Simulation summary

- ordered Ca3In0.5Ga0.5O [Fm-3m]: r2SCAN unit-cell edge length a 9.631 Å, density 3.398 g/cm³, nearest-neighbor distance averaged over all atoms 2.607 Å, shortest Ca–X distance (X in the first shell) 2.408 Å, maximum first-shell bond length around calcium 2.408 Å
- LiAgGa2S4 [I-42m]: PBEsol average volume per atom 20.1 A^3/atom
- TiNb [Imma]: r2SCAN (remark: doubtful) dimensionless electron–phonon coupling λel-ph 1.640, conduction-electron mean free path at 300 K 1.151 nm [experiment: TiNb (alloy, Im-3m): electron–phonon coupling constant = 0.888 (by McMillan's formula, McMillan formula)]
- Zn3In [R-3m]: LDA D(E) averaged from about 0.2 eV below to about 0.2 eV above EF 0.312 states/eV per atom, ⟨vF⟩ 12.27 10⁵ m/s
- TiAuZn2 [Fm-3m]: RPA@r2SCAN heat of formation -0.23 eV per atom
- LaInAl [P63/mmc]: PBEsol frequency of the lowest Γ-point optical mode (negative values denote imaginary frequencies) 49.05 1/cm
- ordered Zn0.25Hg0.75S0.25Se0.25Te0.5 [Cm]: PET-OMAD-S (machine-learned potential) B0 48 GPa
- LaCaCu2Ga2 [P-3m1], on the lattice of SrCaCu2Ga2: r2SCAN D(E) averaged from about 0.2 eV below to about 0.2 eV above EF 0.779 states/eV per atom, unscreened plasma energy averaged over polarisation directions 4.715 eV, free-carrier plasma energy in the ab plane 5.152 eV, bare c-axis plasma frequency ωp,c 3.689 eV, bulk resistivity × MFP, directional mean 11.88 10⁻¹⁶ Ω m², in-plane ρλ product 10.41 10⁻¹⁶ Ω m²